How well do first-principles methods describe AgGaSe2 (I-42d)?

Lattice thermal conductivity at 300 K
- experiment: 1 W/(m K) (thermal conductivity, 295 K)
- experiment: 0.011 W/(cm K), or 1.1 W/(m K) (thermal conductivity, chalcopyrite, single crystal)
- calculated, Boltzmann equation in PET-MAD, on a structure that the potential relaxed and DFT didn't, by the Boltzmann equation in a learned potential: 0.91 W/(m K)